Zn$_5$Se$_4$Te (space group No. 160); DFT (LDA) (remark: without LO-TO splitting); highest optical phonon frequency at Γ 246 cm-1
TaYO$_4$ (space group No. 119); DFT-PBE (remark: without LO-TO splitting); highest optical phonon frequency at Γ 690 cm-1 [observed: TaYO4 (C2/c): highest zone-centre phonon 825 cm⁻¹ (powder, Raman at room temperature)]
W$_5$S$_6$Se$_4$ (space group No. 8); PET-OMAD-S+D3(BJ) (machine-learned potential) (remark: without LO-TO splitting); highest optical phonon frequency at Γ 419 cm-1
ZnHgSSe (space group No. 160); MACE-MPA-0 (machine-learned potential) (remark: without LO-TO splitting); highest optical phonon frequency at Γ 272 cm-1
TiZrSi$_2$ (space group No. 31); PET-OMAD-S (machine-learned potential) (remark: without LO-TO splitting); highest optical phonon frequency at Γ 427 cm-1
Hg$_5$S$_2$Se$_2$Te (space group No. 44); PET-OMat-S (machine-learned potential) (remark: without LO-TO splitting); highest optical phonon frequency at Γ 225 cm-1
GaTlZnO$_4$ (space group No. 160); SevenNet-0+D3(BJ) (machine-learned potential) (remark: without LO-TO splitting); highest optical phonon frequency at Γ 597 cm-1
Ga5P4As (space group Cm); DFT-PBE (remark: without LO-TO splitting); highest optical phonon frequency at Γ 364 cm-1
KRbGeF$_6$ (space group No. 156); PET-MAD-S 1.6 (machine-learned potential) (remark: without LO-TO splitting); highest optical phonon frequency at Γ 596 cm-1
TiSiO$_4$ (space group No. 65); rigid-ion Morse (force field) (remark: without LO-TO splitting); highest optical phonon frequency at Γ 953 cm-1
MgAl4 (space group P-1); PET-OMAD-S (machine-learned potential) (remark: doubtful; without LO-TO splitting); highest optical phonon frequency at Γ 299 cm-1
NbTaC$_2$ (space group No. 12); PET-OMat-S (machine-learned potential) (remark: without LO-TO splitting); highest optical phonon frequency at Γ 655 cm-1
Sn$_2$CuAu (space group No. 44); PET-OMat-S (machine-learned potential) (remark: without LO-TO splitting); highest optical phonon frequency at Γ 213 cm-1
NiPtRu$_2$ (space group No. 47); MACE-MPA-0 (machine-learned potential) (remark: without LO-TO splitting); highest optical phonon frequency at Γ 193 cm-1
NbTaAsP (space group No. 44); DFT-PBE (remark: without LO-TO splitting); highest optical phonon frequency at Γ 371 cm-1
BiNaSSe (space group No. 160); PET-MAD-S 1.6 (machine-learned potential) (remark: without LO-TO splitting); highest optical phonon frequency at Γ 225 cm-1